{"compound": "PbHfO3", "space_group": "R3c", "method": "r2SCAN", "density [g/cm³]": 10.11, "ΔE vs. competing phases [meV/atom]": 18, "crystal binding energy relative to isolated atoms [eV per atom]": 6.30}
{"compound": "Na2TaNbS4", "space_group": "Pmma", "method": "r2SCAN", "density [g/cm³]": 5.23, "ΔE vs. competing phases [meV/atom]": -2, "crystal binding energy relative to isolated atoms [eV per atom]": 4.95}
{"compound": "KLiO", "space_group": "Cmce", "method": "r2SCAN+U", "density [g/cm³]": 2.36}
{"compound": "Sr4Bi3Te", "space_group": "Pm-3m", "method": "r2SCAN, for the best-conducting or the mean polarisation", "first plasmon energy Ep (best-conducting or mean polarisation) [eV]": 9.50}
{"compound": "Sr3YSbTe3", "space_group": "P4/mmm", "method": "r2SCAN+rVV10", "enthalpy of formation [eV per atom]": -1.8}
{"compound": "HfMnB4", "space_group": "P6/mmm", "method": "time-dependent LDA", "position of the main maximum of −Im(1/ε) in TD-DFT [eV]": 23.8}
{"compound": "antiperovskite Na3OCl", "method": "r2SCAN+rVV10", "net spin moment [μ_B/atom]": 0.0}
{"compound": "SnTaS2", "space_group": "P63/mmc", "method": "vdW-DF3-opt2", "atomic volume [A^3/atom]": 21, "lab value": "volume 20.49 Å³/atom (diffraction)"}
{"compound": "A15 Mo3Sn", "space_group": "Pm-3n", "method": "isotropic Eliashberg theory in PBEsol", "superconducting Tc within the isotropic approximation to Eliashberg theory [K]": 0.8}
{"compound": "Tl4Ta2Se11", "space_group": "P-1", "method": "r2SCAN+rVV10", "static k value": 16}
{"compound": "SnSO4", "space_group": "P21/m", "method": "r2SCAN", "enthalpy of formation [eV per atom]": -1.5, "lab value": "SnSO4 (Pnma): formation enthalpy -887 kJ/mol"}
{"compound": "Pt3AuB", "space_group": "P-62m", "method": "r2SCAN", "transport spin polarisation Pt (negative for minority spin) [%]": 0.0, "lowest Drude plasma frequency in any crystal direction [eV]": 4.55, "largest principal value of the plasma frequency tensor [eV]": 6.92, "bulk resistivity times mean free path, ρ0λ [10⁻¹⁶ Ω m²]": 11.7, "minimum ρλ over the transport axes [10⁻¹⁶ Ω m²]": 7.2, "ρ0λ along the worst transport axis [10⁻¹⁶ Ω m²]": 16.8}